Computed values

CaGa2O4 (Fd-3m, no. 227)
functional: DFT (r2SCAN)
V/N: 11.7 Å³/atom
measured: CaGa2O4 (P21/c): volume 13.29 Å³/atom (diffraction)

TaIrSn (F-43m)
functional: DFT (LDA)
E_form: -0.53 eV per atom

YTaAs (I4/mmm, no. 139)
functional: DFT-PBEsol
bulk modulus B0: 126 GPa

BaTa2As2O11 (R-3m, no. 166), +2.4% isotropic strain within the (11-20) plane
functional: DFT-PBEsol
V/N: 16.0 Å³/atom

K4IBrCl2F4 (Amm2, no. 38), -4.5% isotropic strain within the (001) plane
functional: DFT-PBEsol
V/N: 23.2 Å³/atom

LaNi2P2 (I4/mmm)
functional: PBEsol+DMFT
maximum dynamically screened moment of a d shell in the paramagnetic state: 0.035 μB
max. instantaneous d moment: 0.983 μB
quasiparticle mass enhancement: 1.177

Ca2CdO3 (P-3m1, no. 164)
functional: DFT (r2SCAN)
crystal density: 4.941 g/cc
mean nearest-neighbour distance: 2.372 Å
cell parameter a: 3.385 Å
unit-cell edge length c: 8.148 Å
average nearest-neighbor distance at the 6-coordinate Cd site: 2.379 Å

Ba3Lu2Se6 (I4/mmm, no. 139)
functional: DFT (r2SCAN)
min. optical phonon freq. at Γ (imag. as negative): 26.64 cm^-1
ε∞ (isotropic average): 5.325
direction-averaged n(0): 2.308

GaAl2N3 (P31m, no. 157)
functional: DFT (r2SCAN)
V/N: 10.7 Å³/atom

Sc2InGaN4 (P2/m, no. 10)
functional: DFT-PBEsol
G_VRH: 104.0 GPa
Young's modulus (Voigt–Reuss–Hill average): 266.8 GPa
ν (Hill average): 0.283
longitudinal wave speed cL in a polycrystal: 7.470 km s⁻¹
speed of sound (shear waves, polycrystal): 4.108 km s⁻¹

ScCo4Au (F-43m, no. 216)
functional: DFT-PBEsol
E_form: -0.21 eV per atom

TiPd2 (I4/mmm, no. 139), -3% [001] uniaxial strain
functional: DFT (r2SCAN)
V/N: 15.1 Å³/atom

Mg2Sc6NO (Fm-3m, no. 225)
functional: WC
E_form: -1.10 eV per atom

Zn2AsN3 (Cmc21, no. 36)
functional: PET-OMAD-S (machine-learned potential)
G_VRH: 75.91 GPa
Young's modulus (Voigt–Reuss–Hill average): 196.4 GPa
maximum phonon frequency at Γ (simulation cell): 781.1 cm^-1
ν (Hill average): 0.294
longitudinal wave speed cL in a polycrystal: 6.627 km s⁻¹
speed of sound (shear waves, polycrystal): 3.582 km s⁻¹

Sr3Al2As3P (C2, no. 5), -1.2% [100] uniaxial strain
functional: DFT-PBEsol
E(ε) − E(0): 0.931 meV/atom
uniaxial stress (+ tensile, − compressive): -0.962 GPa

Sr2CrNbO6 (C2/m, no. 12)
functional: DFT (r2SCAN)
remark: not the ground state
theoretical energy gap: 1.60 eV
measured: Sr2CrNbO6 (Fm-3m): band gap 2.36 eV (diffuse reflectance)